HSE06@PBE gives cubic CsPbF₃ in Pm3̄m (under biaxial strain of +0.75% in the (001) plane) a theoretical band gap of 3.70 eV.
rev-vdW-DF2 gives SnMoSe₄ (tin molybdenum selenide) in P2/m a theoretical band gap of 0.00 eV.
GGA-PBEsol predicts that MgPbGe₂N₄ in Cm (P = 8 GPa) has a theoretical band gap of 1.09 eV.
LDA predicts that YAl3N4 in Cm (on the lattice of InAl3N4) has a theoretical band gap of 2.82 eV.
mBJ gives Ga₂AlSbAs₂ in P3m1 a theoretical band gap of 0.55 eV.
GGA-PBE predicts that Li4SrN2 in I41/amd has a theoretical band gap of 1.03 eV.
HSE predicts that cubic CsPbBr₃ in Pm3̄m (under biaxial strain of +2% in the (111) plane) has a theoretical band gap of 2.29 eV.
GGA-PBEsol gives ordered CdSe₀.₅Te₀.₅ in P3m1 (-2% uniaxial strain parallel to [11̄00]) (remark: doubtful: the gap is so narrow that the bands may be crossed or inverted) a theoretical band gap of 0.10 eV.
rSCAN predicts that ReNiAs (rhenium nickel arsenide) in F4̄3m (lattice parameters set to ReNiSb values) has a theoretical band gap of 0.00 eV.
GGA-PBEsol gives HfMoO₄F₂ in Pmmm a theoretical band gap of 0.00 eV.
GW (G0W0 from PBE) gives ScGa₂AlO₆ (scandium gallium aluminum oxide) in Cm a theoretical band gap of 4.54 eV.
r²SCAN gives ordered Hf₀.₅Ti₀.₅GeSi in C2 (-1.6% uniaxial strain parallel to [001]) a theoretical band gap of 0.00 eV.
GGA-PBE gives Ni3Au3Sn2 in Pm (+0.5% biaxial strain in the (001) plane) a theoretical band gap of 0.00 eV.
LAK gives In₄AlBAs₆ in C222 a theoretical band gap of 0.66 eV.
Experimentally, GeS0.25Se0.75 (alloy, Pnma) has a band gap of 1.27 eV (nanostructure, diffuse reflectance). PBEsol0 predicts that Ge4SSe3 in Pm (-1% uniaxial strain along [100]) has a theoretical band gap of 2.17 eV.
r²SCAN gives BaSO₄ in F4̄3m a theoretical band gap of 5.05 eV.